{"formula": "FeCoPd₂As₂", "sg": "P-4m2, #115", "xc": "MACE-MPA-0 (machine-learned potential)", "bulk modulus K [GPa]": 169}
{"formula": "MnPdNiGa(100) surface", "sg": "I-4m2, #119", "case": "7.6 Å film", "xc": "r²SCAN+rVV10", "total magnetic moment per atom [μ_B/atom]": 1.2}
{"formula": "ordered Mg₀.₅Cd₀.₂₅Zn₀.₂₅O", "sg": "P4/mmm, #123", "xc": "HSE06 hybrid DFT", "calculated maximum gap around the Fermi energy [eV]": 2.161, "calculated energy gap between occupied and unoccupied states [eV]": 2.161}
{"formula": "Heusler Co₂FeSi", "xc": "r2SCAN meta-GGA", "electronic DOS in a window of about ±0.4 eV centered on the Fermi energy [states/eV per atom]": 0.389, "near-EF spin polarization [%]": -29.93, "maximum atom-resolved spin moment [μB]": 3.055, "expt.": "ordered moment 2.6 μB (L2_1 full Heusler, for Fe, 300 K, XMCD at L2)"}
{"formula": "Pd₂B(110) surface", "sg": "Pnnm, #58", "case": "6.9 Å film", "xc": "r²SCAN+SOC", "electronic DOS in a window of about ±0.2 eV centered on the Fermi energy [states/eV per atom]": 0.319}
{"formula": "ScBi₂S₄Cl(010) surface", "sg": "C2/m, #12", "case": "3.9 Å film", "xc": "HISS", "calculated bandgap energy [eV]": 3.6}
{"formula": "VSnS2Se2", "sg": "P-3m1", "case": "Ga substituting for V, 1 in 4", "xc": "r²SCAN+rVV10", "electronic DOS in a window of about ±0.4 eV centered on the Fermi energy [states/eV per atom]": 0.313, "near-EF spin polarization [%]": 71.82, "total magnetization of the cell [μB]": 2.236, "maximum atom-resolved spin moment [μB]": 1.214}
{"formula": "Ti₄AuZnC₂", "sg": "P-6m2, #187", "case": "substitutional Sn on the Zn site, 1 in 4", "xc": "OFR2", "remark": "doubtful: it includes the strain energy of another functional's geometry", "substitutional energy [eV]": -1.3}
{"formula": "Zr₂Ta₃Ge₄(010) surface", "sg": "P2₁/c, #14", "case": "13.9 Å film", "xc": "HSE06 hybrid DFT", "calculated bandgap energy [eV]": 0.0}
{"formula": "LaPtSn₂", "sg": "P2₁/m, #11", "case": "substitutional Zr on the La site (15-fold site), 1 in 8", "xc": "MVS", "electronic DOS in a window of about ±0.4 eV centered on the Fermi energy [states/eV per atom]": 0.344}
{"formula": "Sr₃SeTe₂", "sg": "P-3m1, #164", "case": "neutral vacancy on the Se sublattice, 24-atom cell", "xc": "r2SCAN meta-GGA", "mean radial displacement of the defect's first coordination shell (positive outward) [Å]": 0.009, "maximum displacement of a host atom from its unrelaxed position [Å]": 0.011}
{"formula": "Zr₂Co₁₂Si₇", "sg": "P-6, #174", "case": "substitutional Sb on the Si site (site 1 of 3), 1 in 14", "xc": "BEEF-vdW", "total magnetization of the cell [μB]": 1.037, "maximum atom-resolved spin moment [μB]": 0.108}